Pb2SF2 (I4/mmm)
functional: HSE06
calculated least direct gap: 1.66 eV

BiAs3O6 (P-1)
functional: HSE06
calculated least direct gap: 3.74 eV
calculated band gap with spin-orbit coupling: 3.54 eV
density: 4.75 g/cm³
energy above competing phases: 37 meV/atom

strontium telluride (SrTe2) (I4/mcm, tetragonal)
functional: HSE06
calculated least direct gap: 2.07 eV
calculated band gap with spin-orbit coupling: 0.83 eV

Cu6Ge4Si6P12S (I-43m, cubic)
functional: HSE06
calculated least direct gap: 1.52 eV

Al2W3N6 (P6322)
functional: HSE06
calculated least direct gap: 1.94 eV
calculated band gap with spin-orbit coupling: 1.14 eV

SrZnSbF (P4/nmm, tetragonal)
functional: HSE06
calculated least direct gap: 0.56 eV
calculated band gap with spin-orbit coupling: 0.34 eV

RbK2NaIn4O8 (R-3m)
functional: r2SCANh
calculated least direct gap: 3.66 eV
calculated band gap with spin-orbit coupling: 3.63 eV
density: 5.71 g/cm³

yttrium copper selenide (YCuSe2) (Pnma, orthorhombic)
functional: r2SCAN
calculated least direct gap: 1.65 eV

perovskite CaHfS3
functional: HSE06
calculated least direct gap: 2.33 eV
calculated band gap with spin-orbit coupling: 2.27 eV

potassium lanthanum titanium oxide (KLaTiO4) (P4/nmm, tetragonal)
functional: HSE06
calculated least direct gap: 4.25 eV
calculated band gap with spin-orbit coupling: 4.12 eV
density: 4.86 g/cm³
energy above competing phases: -10 meV/atom
lab value: band gap = 4.09 eV (powder)

calcium magnesium sulfide (Ca4MgS5) (R-3m, rhombohedral)
functional: HSE06
calculated least direct gap: 4.25 eV
density: 2.61 g/cm³
energy above competing phases: 20 meV/atom

Ag3NbO4 (P-1)
functional: HSE06
calculated least direct gap: 2.08 eV

Ba2ThSn2P4 (P-3m1)
functional: HSE06
calculated least direct gap: 0.66 eV
calculated band gap with spin-orbit coupling: 0.27 eV

Ca2Sn2OsO4(SO4)5 (P1, triclinic)
functional: r2SCANh
calculated least direct gap: 2.57 eV
calculated band gap with spin-orbit coupling: 1.95 eV
density: 3.40 g/cm³
energy above competing phases: 54 meV/atom

BiHgO2Cl (P2_1/m, monoclinic)
functional: r2SCAN+D4
calculated least direct gap: 2.49 eV

Be9C3N2 (Pnnm)
functional: HSE06
calculated least direct gap: 2.42 eV